DFT results

Mg₃RuSc₂ [P4/mmm, No. 123] / DFT-r2SCAN / computed VBM–CBM gap 0.00 eV
Be₅Co [F4̄3m, No. 216] / OFR2 / computed VBM–CBM gap 0.00 eV
AuC₄CuRb₂ [Pmmm, No. 47] / DFT-PBEsol / computed VBM–CBM gap 1.64 eV
Pb₂ZnZr [P4/mmm, No. 123], at 1.5 GPa / DFT-HSE06 / computed VBM–CBM gap 0.00 eV
Sc3VO4Cl4 [Fmm2] / r²SCAN+D3(BJ) / computed VBM–CBM gap 1.17 eV
MgZn5O6 [P-3m1], -0.5% uniaxial strain along [0001] / DFT-r2SCAN / computed VBM–CBM gap 1.98 eV
magnesium telluride [R3m, No. 160], at 1.5 GPa / LC-ωPBE / computed VBM–CBM gap 8.05 eV; vs expt.: MgTe (F-43m) at ambient pressure: band gap = 3.5 eV (quoted in the Experimental column of Table 1)
AlFe₂Mn₂ [R3̄m, No. 166] / HISS / computed VBM–CBM gap 0.00 eV
AlAs₃Ga₃N [Pm, No. 6] / DFT-r2SCAN / computed VBM–CBM gap 0.00 eV
NbO₄W [Cmmm, No. 65] / DFT-HSE06 / computed VBM–CBM gap 0.00 eV
PbSnTe2 [R3m] / HISS / computed VBM–CBM gap 0.75 eV
thallium bismuth sulfide [R3m, No. 160], on the lattice of TlBiSe2 / evGW0@r²SCAN / computed VBM–CBM gap 1.66 eV; vs expt.: unstrained TlBiS2 (R-3m): band gap = 0.4 eV